Formula & Space group & Case & experiment & Method & Average volume per atom [Å^3/atom] \\
\hline
ZrO2 & Pca21 & +1.2% uniaxial strain along [100] & unstrained ZrO2 (Pca21): volume = 11.28 Å³/atom (diffraction) & PBEsol & 11.3 \\
GaAl$_2$Sb$_2$As & Imm2, #44 & biaxial ε$_∥$ = +1.5%, (001) plane & - & r2SCAN & 27.5 \\